Computed values

PET-OMat-S (machine-learned potential) run on Ru3Ni3Ge2Si2 (Cm, No. 8) finished: incompressibility = 160 GPa
PET-MAD-S 1.6 (machine-learned potential) run on Cd2Al3GaSe8 (C2) finished: incompressibility = 38 GPa
HSE run on B7N3P3As (Imm2, No. 44), at 8 GPa finished: atomic volume = 8.9 Å³/atom
LDA run on NpMn2 (Fd-3m, No. 227) finished: electron spin polarization in an energy window around E_F = 10.52 %
r²SCAN run on fergusonite LuNbO4 (C2/c), +2% uniaxial strain along [010] finished: hole effective mass (harmonic mean over directions) = 1.814 m_e, ΔE vs. the undeformed cell = 2.988 meV/atom, longitudinal stress in uniaxial tension (+) or compression (−) = 3.969 GPa
r²SCAN run on Mg2TiAu2Ga2 (R-3m, No. 166) finished: calculated bandgap energy = 0.00 eV
HSE run on PtAg3 (P63/mmc, No. 194), started as Cmcm finished: atomic volume = 18.6 Å³/atom
GGA-PBEsol run on Al3B3N3P2As (P1, No. 1) finished: ΔH_f = -0.46 eV per atom
HSE run on SrGaSiH (P3m1, No. 156), -1.2% biaxial strain in the (10-10) plane finished: unit-cell edge length c = 4.924 Å, density = 4.200 g/cm3, lattice strain perpendicular to the (10-10) planes = 0.512 %; vs observed: unstrained SrGaSiH (P3m1): a = 4.188, c = 5.003 Å (diffraction)
HSE run on Zr2AgAuZn4 (Amm2, No. 38) finished: ΔH_f = -0.29 eV per atom
SCAN+rVV10 run on La2PdPtIn2N2 (P21/m, No. 11) finished: DOS near E_F (about ±0.4 eV) = 0.317 states/eV per atom
HSE run on CoNiGe2 (P21/m, No. 11) finished: DOS near E_F (about ±0.2 eV) = 0.273 states/eV per atom
r²SCAN run on CsMg4SbP2 (P4/mmm) (remark: doubtful: two programs disagree under PBEsol) finished: hole effective mass (harmonic mean over directions) = 1.596 m_e
r²SCAN run on Mo4Co2NiRu (Pmm2, No. 25) finished: density = 10.37 g/cm3, mean NN distance = 2.595 Å, unit-cell parameter a = 2.678 Å, b-axis lattice constant = 4.275 Å, unit-cell edge length c = 18.51 Å, average Ru-site bond length (12 nearest neighbors) = 2.675 Å
r2SCAN+rVV10 run on TiAg5 (Cmmm) finished: DOS near E_F (about ±0.2 eV) = 0.513 states/eV per atom, electron spin polarization in an energy window around E_F = 18.87 %, maximum site-projected spin moment = 1.280 Bohr magnetons
r²SCAN run on Sr2CuWO6 (I4/m) finished: DOS near E_F (about ±0.2 eV) = 0.291 states/eV per atom